Calculated properties

Experimentally, K4ZnP2 (R-3m) has a volume of 34.53 Å³/atom (diffraction).
Q: What does r²SCAN give for K4ZnP2 (R-3m)?
A: The volume per atom is 34.2 Å³/atom.

Task: estimate the rigid-ion Morse (force field) result for Ba2SnTiO6 (#123) (pressure: 3 GPa).
Answer: volume per atom 13.2 Å³/atom

Task: estimate the EAM (force field) result for L10 AuAg (+1.5% strain applied along the [100] axis).
Answer: volume per atom 16.8 Å³/atom

Task: estimate the PET-OMat-S (machine-learned potential) result for Ga3AlP2Sb2 (#24).
Answer: volume per atom 25.2 Å³/atom